We ran DFT (PBEsol) on Rh4Co5Ni [P-6m2] (+2% uniaxial strain along [11-20]) and found that its density of states within about 0.2 eV of the Fermi energy is 1.300 states/eV per atom, its spin polarisation near the Fermi level is -10.95 %, its maximum spin magnetic moment on a single atom is 1.742 μB, its strain energy is 4.614 meV/atom and its σ_uniaxial (tensile > 0) is 6.083 GPa.

When Ag3RhBa4 [R-3m] is calculated with r2SCAN meta-GGA, the elastic constant C33 is 51.42 GPa, the elastic constant C44 is 12.36 GPa, the Voigt-Reuss-Hill Poisson ratio ν_VRH is 0.348, the v_L (polycrystal) is 2.589 km s⁻¹, the shear sound speed (polycrystalline) is 1.249 km s⁻¹ and the Debye temperature Θ_D from the average sound velocity is 132.2 K.

When Ni2CeP2 [I4/mmm] (+1.6% biaxial strain in the (100) plane) is calculated with r2SCAN meta-GGA (remark: doubtful), the c-axis lattice parameter is 9.476 Å and the maximum distance from P to its first-shell neighbors is 2.416 Å.

When B5PAs4 [R3m] is calculated with r2SCAN-L, the theoretical smallest direct gap is 2.549 eV.

We ran DFT (PBEsol) on AuCs3Ge4 [Pmmn] (+2.4% biaxial strain in the (001) plane) and found that its strain energy is 3.586 meV/atom and its average in-plane stress (σ_xx + σ_yy)/2 (tensile > 0) is 0.731 GPa.

When TiCo4Al3 [I4/mmm] (at 9 GPa) is calculated with WC, the density of states within about 0.2 eV of the Fermi energy is 0.646 states/eV per atom, the spin polarisation near the Fermi level is 37.22 % and the maximum spin magnetic moment on a single atom is 0.227 μB.

We ran DD-RSH-CAM on CoTeCl [P-1] (on the lattice of CoSeCl) and found that its theoretical VBM–CBM gap is 1.53 eV.

We ran rev-vdW-DF2 on PtSCl2 [P-1] and found that its theoretical smallest direct gap is 1.710 eV.

When Ag2Lu [P6/mmm] is calculated with PET-MAD-S 1.6 (machine-learned potential), the formation enthalpy is -0.20 eV/atom.

When Cs2TeCl6 (Fm-3m) is measured, the optical gap is 2.51 eV (powder, optical absorption edge). When vacancy-ordered double perovskite Cs2TeCl6 is calculated with HSE06 hybrid DFT, the theoretical VBM–CBM gap is 3.55 eV.

We ran PET-MAD-S 1.6 (machine-learned potential) on Y3AgAs2Te2 [P-4m2] and found that its V/N is 31.5 Å3/atom.

When Mo2CoSi2 [C2/m] is calculated with r2SCAN meta-GGA, the unit-cell parameter a is 9.691 Å, the lattice parameter b is 3.517 Å, the c-axis lattice parameter is 8.915 Å, the crystallographic density D_x is 7.751 g/cm³, the average nearest-neighbour interatomic distance is 2.308 Å and the conventional-cell β is 120.0 deg.

We ran DFT-LDA on PdNiCo2 [P4/nmm] and found that its formation enthalpy is 0.06 eV/atom.

When SnIBr2 [C2/m] (-2% biaxial strain in the (001) plane) is calculated with r2SCAN+D3(BJ), the V/N is 41.5 Å3/atom.

When Al4Cu2Co [Cmmm] is calculated with PET-OMat-S (machine-learned potential), the formation enthalpy is -0.33 eV/atom.

When BiAuSr [P4/nmm] is calculated with TM, the density of states within about 0.2 eV of the Fermi energy is 0.232 states/eV per atom.

We ran PBEsol+DMFT on BiCu6SbSe8 [Amm2] (+2.4% biaxial strain in the (001) plane) (remark: doubtful: differences from other cells or methods may come from unequal k-meshes, smearings or other settings) and found that its highest long-lived on-site d-electron moment in the paramagnetic (PM) phase is 0.007 μB, its maximum instantaneous local moment of a d shell is 0.328 μB and its mass enhancement m*/m is 1.000.

We ran r2SCAN meta-GGA on SnPt4Sr2GeSi2 [P-4m2] and found that its unit-cell parameter a is 4.387 Å, its c-axis lattice parameter is 10.27 Å, its crystallographic density D_x is 10.11 g/cm³, its average nearest-neighbour interatomic distance is 2.653 Å, its shortest Si–X distance (X in the first shell) is 2.399 Å and its maximum distance from Si to its first-shell neighbors is 2.492 Å.

When MgPb3S4 [Cmmm] is calculated with evGW0@PBEsol, the theoretical smallest direct gap is 0.800 eV and the optical transition energy (median) is 3.966 eV.

When BiCaAsO6 [P312] is calculated with BLYP, the theoretical VBM–CBM gap is 1.86 eV.

Measurements on AlCuTe2 (chalcopyrite, I-42d) find a Debye temperature of 303 K. When AlCuTe2 [Pmn2_1] is calculated with DFT (PBEsol), the Debye temperature Θ_D from the average sound velocity is 232.0 K.

When SnGa2Pd3Sr3 [Imm2] is calculated with optB88-vdW, the density of states within about 0.4 eV of the Fermi energy is 0.494 states/eV per atom.

We ran rev-vdW-DF2 on Ti3S5Se [P3m1] and found that its theoretical VBM–CBM gap is 0.00 eV.

Experimentally, Ag (Fm-3m) has a volume of 16.87 Å³/atom (diffraction). We ran AM05 on bcc Ag and found that its V/N is 17.0 Å3/atom.

We ran HSE06+D3(BJ) on CoAuCl3 [Cmc2_1] and found that its theoretical VBM–CBM gap is 2.77 eV.

When RhSeSO8 [Cm] (at 2 GPa) is calculated with vdW-DF-C09, the maximum spin magnetic moment on a single atom is 0.505 μB.

When AuAg4CuSn4 [Pm] is calculated with SevenNet-l3i5 (machine-learned potential), the formation enthalpy is 0.02 eV/atom.

We ran r2SCAN+D3(BJ) on C12H12Cl4AuN2 [P-1] (at 1.5 GPa) and found that its maximum distance from C to its first-shell neighbors is 1.441 Å and its volume change is -7.246 %.

When MgTa2O6 [P42/mnm] is calculated with SCAN+rVV10, the electron effective mass is 1.51 m_e.

We ran EAM (force field) on Cu3Ni4Co [Cmmm] (remark: without LO-TO splitting) and found that its maximum zone-center phonon frequency (no LO-TO splitting) is 306 1/cm.

We ran HSE06 hybrid DFT on V4MgCaO10 [Amm2] and found that its net spin moment is 0.25 μ_B/atom.

When TcKCl6 [R-3m] (+1.12% shear strain between [1-100] and [11-20]) is calculated with DFT-LDA, the density of states within about 0.2 eV of the Fermi energy is 1.331 states/eV per atom.